TiAlO3 (space group R3c) was studied in GGA-PBEsol, where its N(E) within ~0.2 eV of E_F equals 0.496 states/eV per atom, its spin polarization P close to the Fermi level equals 99.56 %, its G_VRH equals 89.61 GPa, its Hill Young's modulus E_H equals 236.5 GPa, its second-order elastic constant C11 equals 371.8 GPa and its second-order elastic constant C12 equals 195.1 GPa.

Cr₃Te (space group Fm3̄m, no. 225) was studied in DFT-LDA, where its N(E) within ~0.2 eV of E_F equals 1.250 states/eV per atom, its average Fermi velocity equals 2.521 10⁵ m/s, its spin polarization P close to the Fermi level equals 43.61 % and its maximum local spin moment equals 1.375 μ_B.

Within PET-MAD-S 1.6 (machine-learned potential), β-Sn₃N₄ is found to have a G_VRH of 33.76 GPa, a Hill Young's modulus E_H of 92.27 GPa, a second-order elastic constant C11 of 149.6 GPa, a second-order elastic constant C12 of 104.6 GPa, a second-order elastic constant C13 of 71.06 GPa and a second-order elastic constant C33 of 256.9 GPa. Experiment gives Sn3N4 (γ, spinel, Fd-3m) a shear modulus of 64 GPa (nanoindentation).

Within r²SCAN, MgSnSi₂O₆ (space group C2/c, no. 15) is found to have an avg. distance from Mg to its 6 NNs of 2.113 angstrom.

Within DFT-LDA, the neutral aluminum vacancy (site 2 of 2) in MnZnAl₄Te₈ (space group P1, no. 1) (28 atoms per supercell) is found to have a net spin magnetic moment per cell of 7 μ_B and a maximum local spin moment of 4.094 μ_B.

Within PET-OMAD-S (machine-learned potential), the (112̄0) face of Hf₂CN (space group R3̄m, no. 166) (t_film = 6.4 Å) is found to have a surface energy σ of 3.2 J/m^2.

A bismuth-for-zinc substitution in Mg₂CdZnO₄ (space group Pmm2, no. 25) (1-in-4 replacement) was studied in r²SCAN, where its lattice constant a equals 3.113 angstrom, its unit cell dimension b equals 4.400 angstrom, its c-axis lattice parameter equals 6.453 angstrom, its mean distance between the dopant and its 6 nearest neighbours equals 2.403 angstrom and its volume change per atom equals 5.711 %.

Al₆As₃SbP₂ (space group Cm, no. 8) was studied in HSE, where its computed max. energy gap near E_F equals 1.882 eV and its computed highest occupied to lowest unoccupied eigenvalue gap equals 1.882 eV.

Within r²SCAN+rVV10, NbMoSi₃C₅ (space group Cm, no. 8) is found to have a N(E) within ~0.4 eV of E_F of 0.461 states/eV per atom and an energy of mixing ΔE_mix (reference states: Nb₂Si₃C₅ and Mo₂Si₃C₅, both in space group Imm2) of 4.243 meV per atom.

VCrP₂Se₈ (space group C2, no. 5) was studied in r²SCAN+rVV10, where its formation energy equals -0.4 eV atom⁻¹.

Within GFN1-xTB (tight binding), Ge₇Si₅ (space group P3m1, no. 156) is found to have a bulk modulus K of 75 GPa.

Within PET-OMat-S (machine-learned potential), the (001) surface of rock-salt PbTe (space group Fm-3m) (19.3 Å film) is found to have a surface energy σ of 0.1 J/m^2.

Within PET-MAD-S 1.6 (machine-learned potential), AlGa3As3Sb (space group Pmm2) is found to have a bulk modulus K of 61 GPa.

A sheet of 3R-MoSSe (space group R3m) (4 layers) was studied in rev-vdW-DF2 (remark: doubtful), where its valence band maximum below the vacuum level equals 3.9 eV.

Within HSE, the (010) face of GaAl₃PSb₃ (space group Cm, no. 8) (t_film = 10.6 Å) is found to have a valence band maximum below the vacuum level of 5.3 eV.

Within rev-vdW-DF2, a sheet of r-BN (space group R3m) (5 layers) is found to have a CBM effective mass of 0.49 m0.

A thin (100)-oriented layer of PdAg₃ (thickness of about 10 Å, with substitution of the outermost Pd by Mg) was studied in GGA-PBE, where its mean distance to the closest neighbouring atom equals 2.862 angstrom, its separation of the outermost nuclei along the surface normal equals 8.247 angstrom and its nearest-neighbour separation between a substitutional atom and the host film equals 2.886 angstrom.

Ag₄Br₃Cl (space group Pm3̄m, no. 221) was studied in PET-OMAD-S+D3(BJ) (machine-learned potential), where its atomic volume equals 21 A^3/atom.

The (112̄0) face of NiCuAl₃ (space group P3m1, no. 156) (t_film = 4.1 Å) was studied in DFT-LDA, where its N(E) within ~0.2 eV of E_F equals 0.471 states/eV per atom.

A mercury-for-boron substitution (site 4 of 4) in B₆P₅N (space group Cm, no. 8) (1-in-24 replacement) was studied in DFT-LDA (remark: doubtful: the moment doesn't fit the electron count, so bands are partly filled on this k-mesh), where its net spin magnetic moment per cell equals 0.540 μ_B and its maximum local spin moment equals 0.062 μ_B.

Within PBE0@PBE, the (001) surface of scheelite-type NaO4I (space group I41/a) (5.9 Å film) is found to have a computed lowest direct bandgap of 5.395 eV.

Within GGA-PBE, the neutral nitrogen vacancy (next to 6 W) in VW₂N₃ (space group Amm2, no. 38) (30 atoms per supercell) is found to have a N(E) within ~0.4 eV of E_F of 0.406 states/eV per atom.

SnPbSeTe (space group P4/nmm, no. 129) was studied in r²SCAN, where its lattice constant a equals 4.434 angstrom, its c-axis lattice parameter equals 12.59 angstrom, its density equals 7.142 g/cm^3, its mean distance to the closest neighbouring atom equals 3.025 angstrom and its min. internuclear distance equals 2.913 angstrom.

Within PBE0, rhombohedral LaAlO₃ is found to have a computed lowest direct bandgap of 6.302 eV. When LaAlO3 (R-3c) is measured, the band gap is 5.6 eV (single crystal, optical measurement).